Crystal, Space group, experiment, Method, Cell volume per atom [Å³ per atom]
BeRu2Si, Fm-3m, -, r²SCAN, 11.5
As4K5, C2/m, -, r²SCAN, 32.2
BaBiPt, P-6m2, -, r²SCAN, 31.4
NiPdZn2, P4/mmm, -, r²SCAN, 12.8
O6Pb3Ti, P4bm, -, GGA-PBEsol, 14.8
CuZr2, I4/mcm, CuZr2 (I4/mmm): volume 19.33 Å³/atom (diffraction), r²SCAN, 19.0
C4IrSc3, C2/m, volume 11.57 Å³/atom (diffraction), r²SCAN, 11.6
HfLuReW3, R3m, -, r²SCAN, 18.3
BNSc3, Imm2, -, r²SCAN, 15.8
BrClNbO, C2/c, -, r²SCAN, 23.1
Ag2CdI2Te, Pmn21, -, r²SCAN+rVV10, 34.6
C2S2Ta3, P-3m1, -, r²SCAN, 14.7
Ag4Tl3, R-3m, -, r²SCAN, 22.7
BH6KSi, R3m, -, r²SCAN, 12.9
MoO6TiZn, R3, -, r²SCAN, 11.5
CuLi4P3Ti, Imm2, -, r²SCAN+rVV10, 15.7
Mo3Ru2Rh4B6, P1, -, r²SCAN, 10.9
F6HfPb, Cmme, -, r²SCAN, 14.0
ZrNiAl-type RuScSi, -, -, r²SCAN, 15.3
ordered Hg0.5Cd0.5S, Ibam, -, r²SCAN+rVV10, 24.2
C4La2O6, C2/m, -, r²SCAN, 13.4
CaCu4P2, P42/mnm, -, r²SCAN, 14.2
CsP2PtRb, Cmcm, -, r²SCAN+rVV10, 29.2
Na4O4Si, P-1, volume 12.71 Å³/atom (diffraction), r²SCAN, 12.6